Calculated properties

We ran r2SCAN meta-GGA on Cd3HgS4 (space group Amm2) and found that its average volume per atom is 25.6 Å3/atom.
When NO (space group P2₁/c) is calculated with rev-vdW-DF2, the density is 1.855 g/cm³, the average nearest-neighbor distance is 1.374 angstrom, the lattice parameter a is 4.423 angstrom, the cell parameter along the b axis is 3.684 angstrom, the cell length c is 7.633 angstrom and the angle between the a and c axes of the conventional cell is 120.2 degrees. Measurements on NO (P21/c) find a density of 1.556 g/cm³ (solid, 78 K) and b = 3.96 Å (X-ray diffraction, on the paper's own axes).
When mercury iodide (HgI) (space group I4/mmm) ((001) plane strained biaxially by -3%) is calculated with HSE06+D3, the lattice parameter a is 4.896 angstrom, the cell length c is 11.76 angstrom, the density is 7.715 g/cm³, the average nearest-neighbor distance is 2.693 angstrom, the minimum distance from Hg to its nearest neighbors is 2.628 angstrom and the longest Hg–X distance (X = first-shell neighbor) is 2.757 angstrom. As measured, unstrained HgI (tetragonal, I4/mmm) has a density of 7.7 g/cm³. As measured, unstrained HgI (HgCl type, I4/mmm) has a = 4.93, c = 11.63 Å.
We ran PET-OMAD-S (machine-learned potential) on Ge2SiC2 (space group C2/m) and found that its average volume per atom is 13.3 Å3/atom.
When manganese gallium germanide (Mn₅Ga₂Ge) (space group I4̄m2) ((001) plane strained biaxially by -1%) is calculated with DFT (PBEsol) (remark: not the ground state), the density of electronic states g(E) within roughly 0.4 eV on either side of the Fermi level is 1.036 states/eV per atom, the largest atomic spin magnetic moment is 2.460 μ_B, the E_strained − E_unstrained is 0.826 meV/atom and the avg. in-plane stress (+ = tension) is -1.257 GPa.
We ran r2SCAN+D3(BJ)-ATM on Pd4Ag5 (space group Immm) (-1.5% biaxial strain in the (100) plane) and found that its density of electronic states g(E) within roughly 0.2 eV on either side of the Fermi level is 0.351 states/eV per atom.
We ran DFT (PBEsol) on intermetallic Ca₅Mg (space group C2/m) and found that its θD from elastic constants is 218.7 K.
We ran HSE06 hybrid DFT on Zn2PN3 (space group Cmc21) (-1.2% uniaxial strain along [100]) and found that its electron effective mass is 0.35 mₑ.
We ran MACE-MPA-0+D3(BJ) (machine-learned potential) on Mg2CdSn3O6 (space group Cm) and found that its G_Hill is 20.93 GPa, its polycrystalline Young's modulus (Hill) is 57.66 GPa, its VRH Poisson's ratio is 0.378, its polycrystalline longitudinal sound velocity is 4.690 km/s, its transverse acoustic velocity vT in polycrystalline form is 2.080 km/s and its θD from elastic constants is 269.0 K.
We ran DFT (PBEsol) on cesium rubidium mercury antimonide (Cs₂Rb₂HgSb₂) (space group R3̄m) and found that its average volume per atom is 50.7 Å3/atom.
When Ga₃In₂SbN₃As₃ (space group P31m) is calculated with DFT (PBEsol), the density of electronic states g(E) within roughly 0.4 eV on either side of the Fermi level is 0.291 states/eV per atom.
We ran optB86b-vdW on ZrTaSe₂Te₂ (space group P3̄m1) (pressure: 2 GPa) and found that its density of electronic states g(E) within roughly 0.2 eV on either side of the Fermi level is 0.487 states/eV per atom.
We ran SCAN on lead mercury telluride (Pb₂HgTe₃) (space group Immm) (remark: doubtful: it includes the strain energy of another functional's geometry) and found that its formation enthalpy is -0.22 eV per atom.
We ran DFT-LDA on CaZnCdSeO₆ (space group R3) and found that its directionally averaged hole effective mass (harmonic mean) is 3.973 mₑ.
We ran r2SCAN+D3(BJ) on SO₂ (space group Aea2) and found that its electron effective mass is 2.40 mₑ.
We ran DFT (PBEsol) on intermetallic FePd₄Ni₄ (space group I4/mmm) ((110) plane strained biaxially by +1.5%) and found that its average volume per atom is 12.6 Å3/atom.
We ran DFT-LDA on rubidium platinum arsenide (Rb₄PtAs₂) (space group R3̄m) (pressure: 3 GPa) and found that its average volume per atom is 32.2 Å3/atom.
We ran DFT (PBEsol) on rubidium copper gold oxide (Rb₄CuAu₃O₈) (space group Cm) (pressure: 1.5 GPa) and found that its average volume per atom is 19.7 Å3/atom.
We ran r2SCAN meta-GGA on barium bismuth aluminum sulfide (BaBiAlS₄) (space group C2/m) (remark: doubtful) and found that its electron effective mass is 0.48 mₑ.
When intermetallic Ta₆AgAu (space group Pm3̄) is calculated with DFT (PBEsol), the average volume per atom is 17.4 Å3/atom.
When rhenium zirconium selenide (ReZrSe₄) (space group Cmmm) is calculated with r2SCAN+SOC, the total magnetic moment per atom is 0.29 μB per atom.
When Pd4AuCuSn4 (space group Pm) is calculated with PET-OMat-S (machine-learned potential) (remark: without LO-TO splitting), the highest phonon wavenumber at q = 0 (without LO–TO splitting) is 211 1/cm.
When potassium gallium arsenide (K₂Ga₂As₃) (space group P2₁/c) (under uniaxial strain of +2.25% in the [100] direction) is calculated with DFT (PBEsol), the average volume per atom is 26.0 Å3/atom. Experiment gives unstrained K2Ga2As3 (P21/c) a volume of 25.95 Å³/atom (diffraction).
We ran MS1 on LaAg3O4 (space group Pm-3n) and found that its density of electronic states g(E) within roughly 0.4 eV on either side of the Fermi level is 0.328 states/eV per atom.
When SiC (space group P4̄m2) ((001) plane strained biaxially by +1%) is calculated with r2SCAN meta-GGA, the out-of-plane strain normal to (001) is -0.728 %.
When LaAgSbF (space group P4/nmm) is calculated with PET-MAD-S 1.6 (machine-learned potential), the lowest q = 0 optical phonon frequency ν_opt (minus sign if imaginary) is 58.56 1/cm.
When intermetallic Co₉InSn₂ (space group P3̄m1) is calculated with HSE06 hybrid DFT (remark: doubtful), the average volume per atom is 14.3 Å3/atom.
We ran r2SCAN meta-GGA on Pb2SnZnS4 (space group Pm) (at 8 GPa) and found that its electron effective mass is 0.39 mₑ.
We ran r2SCAN+rVV10 on RuO4 (space group C2/c) (-1% biaxial strain in the (001) plane) (remark: doubtful) and found that its directionally averaged hole effective mass (harmonic mean) is 4.377 mₑ.
When V7Rh (space group I4/mmm) (-3% biaxial strain in the (001) plane) is calculated with r2SCAN meta-GGA, the average volume per atom is 12.8 Å3/atom.
When intermetallic Ca₅PdAu₄ (space group P4/mmm) is calculated with OFR2 (remark: doubtful: the k-mesh, or the interpolation on it, may be too coarse), the density of electronic states g(E) within roughly 0.2 eV on either side of the Fermi level is 0.544 states/eV per atom.
When SnSiP₂ (space group I4̄2d) is calculated with AM05, the density of electronic states g(E) within roughly 0.2 eV on either side of the Fermi level is 0.143 states/eV per atom.